Computed values

BaScHg2Al2 (space group #164)
functional: DFT-PBEsol
mean atomic volume: 24.4 Å³ per atom

InGa2N3 (space group Imm2)
functional: DFT-PBEsol
mean atomic volume: 12.6 Å³ per atom

LaAg2Al2 (space group #139)
functional: SOGGA11
mean atomic volume: 22.4 Å³ per atom

ordered Hf0.5Zr0.5CrMo (space group #44)
functional: SG4
mean atomic volume: 16.1 Å³ per atom

Mo2Si3C5 (space group #160)
functional: OFR2
mean atomic volume: 11.3 Å³ per atom

RuPtAl2 (space group #123)
functional: DFT-HSE06
mean atomic volume: 13.5 Å³ per atom

MoAs2 (space group C2/m), +4.5% uniaxial strain along [001]
functional: DFT-HSE06
mean atomic volume: 17.0 Å³ per atom
lab value: unstrained MoAs2 (C2): volume = 16.77 Å³/atom (diffraction)

Sn2CGe (space group #186), -2.4% biaxial strain in the (10-10) plane
functional: r2SCAN+SOC
mean atomic volume: 21.3 Å³ per atom

NaAlHfPbO6 (space group #146)
functional: DFT (LDA)
mean atomic volume: 11.4 Å³ per atom

ordered Mg0.875Hg0.125O (space group #65)
functional: DFT-r2SCAN
mean atomic volume: 10.1 Å³ per atom

zinc blende cadmium sulfide (space group #216)
functional: DFT-r2SCAN
mean atomic volume: 25.4 Å³ per atom
lab value: volume = 24.81 Å³/atom (diffraction)

Li3Ti3Ir3SnSi2 (space group Imm2)
functional: PET-OMAD-S (machine-learned potential)
mean atomic volume: 13.8 Å³ per atom

K2CuBi (space group #63)
functional: DFT-PBEsol
mean atomic volume: 33.1 Å³ per atom

Cd3SnSe4 (space group I-42m), +1% uniaxial strain along [100]
functional: DFT (LDA)
mean atomic volume: 29.2 Å³ per atom

NbS (space group P-6m2)
functional: PET-OMAD-S (machine-learned potential)
mean atomic volume: 15.2 Å³ per atom
lab value: volume = 15.55 Å³/atom (diffraction)

KSr2AsO (space group #123)
functional: DFT-HSE06
mean atomic volume: 25.2 Å³ per atom